Computed values

TiPd2Zn (P4/mmm, tetragonal) by PET-OMAD-S (machine-learned potential) -> atomic volume 14.6 Å³/atom
AgPb3 (I4/mmm), -0.75% biaxial strain in the (100) plane by GGA-PBE -> atomic volume 28.6 Å³/atom
Sn3SiC2 (P3m1) by r2SCAN+rVV10 -> atomic volume 18.7 Å³/atom
ordered Ge0.5Si2.5N4 (Pm, monoclinic), -1.5% (001) biaxial strain by GFN1-xTB (tight binding) -> atomic volume 11.4 Å³/atom
CoCuIn3 (P3m1) by GGA-PBE -> atomic volume 18.8 Å³/atom
Ba2ZrTiO6 (P4/mmm, tetragonal), -0.5% (100) biaxial strain by GGA-PBEsol -> atomic volume 13.6 Å³/atom
copper indium oxide (Pna2_1, orthorhombic) by SevenNet-l3i5 (machine-learned potential) -> atomic volume 18.2 Å³/atom [observed: CuInO2 (R-3m): volume 13.60 Å³/atom (diffraction)]
lithium manganese(III) oxide (P-1, triclinic), -3% (001) biaxial strain by MACE-MPA-0+D3(BJ) (machine-learned potential) -> atomic volume 9.1 Å³/atom [observed: unstrained LiMnO2 (Pmmn): volume 9.17 Å³/atom (diffraction)]
PbHgSSe (P3m1), at 2 GPa by GGA-PBE -> atomic volume 31.9 Å³/atom
Eu3Ag6Pb5 (Pmmn, orthorhombic) by PBE+U -> atomic volume 26.7 Å³/atom
MoSiC2 (P3m1, trigonal), +1.5% (11-20) biaxial strain by PET-MAD-S 1.6 (machine-learned potential) -> atomic volume 11.7 Å³/atom
B1 hafnium carbide by GGA-PBEsol -> atomic volume 12.3 Å³/atom
ordered Mg0.5Zn0.5Se (R3m, rhombohedral) by PET-OMAD-S+D3(BJ) (machine-learned potential) -> atomic volume 23.4 Å³/atom
LiPrTl2 (R-3m), -2.4% biaxial strain in the (10-10) plane by GGA-PBE -> atomic volume 25.8 Å³/atom
ordered Sn0.75Ge0.25O2 (Pmmm, orthorhombic) by GGA-PBEsol -> atomic volume 11.5 Å³/atom
ordered Sn0.25Ge0.75Te (C2/m, monoclinic) by PET-OMAD-S (machine-learned potential) -> atomic volume 26.9 Å³/atom